Calculated properties

Crystal  Symmetry  Case  experiment  Functional  Remark  Result
UFe4Al  No. 216  -  -  DFT (PBEsol)  doubtful  density of states within about 0.2 eV of the Fermi level 1.737 states/eV per atom; spin polarisation near the Fermi level -57.19 %; largest spin moment on one atom 1.397 μB
MgCd3Zn2S6  P3m1  -3% biaxial strain in the (11-20) plane, other dimensions held  -  DFT (LDA)  -  electron effective mass 0.17 m_e
PrAgAl3  No. 107  -  -  PET-OMat-S (machine-learned potential)  -  volume 20.8 Å³/atom
Mn2HgGa  P4/mmm  -  -  PET-OMat-S (machine-learned potential)  -  shear modulus (Hill average) 41.74 GPa; Young's modulus (Hill average) 105.6 GPa; elastic constant C11 114.4 GPa; elastic constant C12 48.95 GPa; elastic constant C13 56.79 GPa; elastic constant C33 121.4 GPa
Ti3NiS6  R-3  +3% uniaxial strain along [1-100], other dimensions held  -  PET-OMAD-S (machine-learned potential)  -  energy relative to the unstrained cell 6.303 meV/atom; uniaxial stress, positive in tension 4.147 GPa
C6Al2Cl10N2S4  P-1  at 0.5 GPa  -  HSE06+D3(BJ)  doubtful  hole mass (harmonic mean over directions) 3.304 m_e
Ca3SiO  Imma  -2% uniaxial strain along [100]  unstrained Ca3SiO (Pnma): volume 20.98 Å³/atom (diffraction)  MACE-MPA-0+D3(BJ) (machine-learned potential)  -  volume 20.5 Å³/atom
Ir2NiSn  No. 123  -  -  DFT (LDA)  -  elastic Debye temperature 360.4 K
O3-type sodium cobalt oxide  -  -  -  GW (G0W0@PBEsol)  -  calculated band gap 1.71 eV
SiGeS4  P1  -  -  MACE-MPA-0 (machine-learned potential)  -  volume 24.3 Å³/atom
PbHf2ZrO7  P21/m  -  -  DFT (r2SCAN)  -  volume 14.5 Å³/atom
strontium orthoplumbate  No. 139  -  Sr2PbO4 (Pbam): volume 15.47 Å³/atom (diffraction)  DFT (PBEsol)  -  volume 16.2 Å³/atom
Cu3Mg  No. 221  fixed Cu3Ag cell  -  hybrid DFT (HSE06)  doubtful  mean Fermi velocity 13.96 10⁵ m/s
magnesium germanium nitride  No. 166  +1% uniaxial deformation along [1-100], cell otherwise fixed  -  TM  -  energy relative to the unstrained cell 1.187 meV/atom; uniaxial stress, positive in tension 4.548 GPa
Gd2HgPtAl8Ge4  C2/m  -  -  DFT (PBEsol)  -  density 6.380 g/cm³; mean distance to the nearest neighbour 2.587 Å; lattice constant a 20.70 Å; lattice constant b 4.205 Å; lattice constant c 7.329 Å; β of the conventional cell 96.87 °
CsIBr  No. 8  Cm atomic arrangement with 25% mixed pairs  -  hybrid DFT (HSE06)  -  density 3.456 g/cm³; mean distance to the nearest neighbour 3.139 Å; lattice constant a 20.89 Å; lattice constant b 7.170 Å; lattice constant c 9.699 Å; β of the conventional cell 116.0 °